First-principles data

Compound & Symmetry & System & Method & Remark & Electron affinity (EA) [eV] & experiment \\
\hline
rhombohedral NiO8ICl & #146 & 2D slab, 2 ML & PBE0 & doubtful & 6.26 & - \\
orthorhombic PdK2As2 (100) surface & #63 & t_film = 13.2 Å & RPBE & - & 2.23 & - \\
cubic sodium hexafluorobismuthate (001) surface & #225 & t_film = 4.3 Å & DFT-PBEsol & - & 6.50 & - \\
trigonal AlSrGeH (11-20) surface & #156 & t_film = 4.2 Å & DFT-PBE & - & 3.21 & - \\
AlIn4GaTe3Se3 & - & sheet & DFT (LDA) & doubtful & 4.34 & - \\
Pt3SSe5 & - & N_S in a sheet, 1 out of 4 & DFT (LDA) & doubtful & 5.17 & - \\
rhombohedral ordered Hg0.4Zn0.6S0.8Se0.2 (11-20) surface & #160 & t_film = 4.0 Å & DFT-PBEsol & - & 3.85 & - \\
rhombohedral ordered PbS0.5Se0.5 (11-20) surface & #166 & t_film = 4.3 Å & DFT-PBEsol & - & 3.10 & - \\
orthorhombic barium zinc oxysulfide (100) surface & #63 & t_film = 3.9 Å & HSEsol & - & 1.87 & - \\
wurtzite Si0.5Ge0.5 (11-20) surface & - & 7.9-Å-thick slab passivated with hydrogen & DFT-r2SCAN & - & 2.99 & - \\
trigonal Zn3SSe2 (11-20) surface & #156 & t_film = 6.0 Å & DFT-PBEsol & - & 3.78 & - \\
4H-germanium (0001) surface & - & 6.6-Å-thick slab passivated with hydrogen & DFT-PBE & - & 3.87 & - \\
zinc selenide (110) surface & - & t_film = 17.9 Å & DFT-PBEsol & - & 4.08 & electron affinity = 4.12 eV ((110) face, photoemission ionisation energy minus band gap) \\
monoclinic ordered WS1.5Se0.5 & #6 & 2D slab, 1-layer slab & vdW-DF-cx & doubtful & 4.08 & - \\
rhombohedral aluminum carbide (11-20) surface & - & t_film = 8.3 Å & DFT-HSE06 & - & 3.54 & - \\
wurtzite GaAs & P63mc & (11-20) surface, 4.1 Å film & DFT-PBE & - & 3.69 & GaAs (cubic, F-43m): electron affinity = 4.07 eV \\
rhombohedral ScSbSe2Te & #160 & 2D slab, 1-layer slab & DFT (LDA) & doubtful & 4.32 & - \\
roquesite (copper indium sulfide) & - & (110)-oriented surface, t_film = 7.9 Å & r2SCAN+D3(BJ) & - & 4.36 & CuInS2 (chalcopyrite, I-42d): electron affinity = 4.04 eV \\
GeSiO4 & P21/c & (010) surface, 4.3 Å film & DFT-PBEsol & - & 5.48 & - \\
trigonal magnesium germanium nitride (11-20) surface & #156 & t_film = 6.4 Å & DFT-HSE06 & - & 3.61 & - \\
ferroelectric sodium nitrite (100) surface & - & t_film = 8.9 Å & DFT-r2SCAN & - & 3.10 & - \\
GaAlO3 & R3c & (11-20) surface, 7.4 Å film & HSE06@PBE & - & 4.59 & - \\
In2SeS & Pm & sheet, 1 layer & DFT (LDA) & - & 4.77 & - \\
MgCaO2 & R-3m & (10-10) surface, 4.6 Å film & DFT-PBEsol & - & 1.81 & - \\